[r2SCAN] Al₂GaIn₂P₅ (Cm, monoclinic): lattice constant a = 6.908 Å, unit-cell parameter b = 3.988 Å, c = 16.48 Å
[PBE] SZn (P3m1, trigonal), As substitutional on S (As_S), 1/18 substitution: ΔE_sub = 2.5 eV
[PBEsol] MoPt₂ (Immm, orthorhombic): lattice constant a = 2.743 Å, unit-cell parameter b = 3.934 Å, c = 8.261 Å, ρ = 18.11 g/cm³, average nearest-neighbour interatomic distance = 2.714 Å, min. internuclear distance = 2.700 Å [experiment: a = 2.765, b = 3.938, c = 8.296 Å (diffraction, on the paper's own axes)]
[LDA] alpha-AlLiO₂, neutral Al on the Li site (Al_Li), 64-atom cell, μ_i = μ_i(pure element) (remark: doubtful: it includes the strain energy of another functional's geometry): defect formation energy = 5.9 eV
[PET-OMAD-S (machine-learned potential)] W3S4Se2 (Cm), sheet, 1 layer (remark: doubtful: it includes the strain energy of another functional's geometry): formation energy from the elements = -0.8 eV per atom
[LDA] AuAg3 (Cmmm), neutral N interstitial, 32-atom cell: largest displacement of a host atom = 0.154 Å
[MACE-MPA-0 (machine-learned potential)] Sn2SiGeSe8 (P-1): Θ_D (elastic) = 198.3 K
[PBEsol] NaTl-type LiCd (Fd-3m), (111) surface, 3.8 Å film: E_vac − E_F = 3.6 eV
[r²SCAN+D3(BJ)] F₆KRbZn₂ (Fm-3m, cubic): electron effective mass m* = 0.45 mₑ
[PBE+D3] CN₄Si₂(100) (Aea2, orthorhombic), 8.3 Å thick: CBM depth below vacuum = 3.1 eV
[r2SCAN] BaGeO₆SrZr (F-43m, cubic), neutral Sr on the Ba site (Sr_Ba), 40-atom cell, μ_i = μ_i(pure element): defect formation energy = -0.2 eV
[AM05] Ba₂O₉SrZr₃ (P-3m1, trigonal) (remark: doubtful: it includes the strain energy of another functional's geometry): E_mix (ref. BaZrO₃ and SrZrO₃, both Pm-3m) = 1.333 meV/atom
[optB88-vdW] four-layer hexagonal BaO₃Ru, Sb substitutional on Ru (Sb_Ru), 1/8 substitution (remark: doubtful: it includes the strain energy of another functional's geometry): ΔE_sub = 0.7 eV
[PBEsol+D3(BJ)] AlAs₂In₂P(010) (Cm, monoclinic), 6.3 Å thick: CBM depth below vacuum = 4.6 eV
[PBE+D3(BJ)] Br₆GdY (C2, monoclinic): volume = 35 Å³ per atom
[PBEsol] tetragonal BaO₃Pb (I4/mcm, tetragonal): lattice constant a = 5.993 Å, c = 8.713 Å